Simulation summary

beta-NiAl, P = 2 GPa
functional: PET-OMat-S (machine-learned potential)
atomic volume: 11.9 Å3/atom
measured: NiAl (Pm-3m) at ambient pressure: volume = 11.96 Å³/atom (diffraction)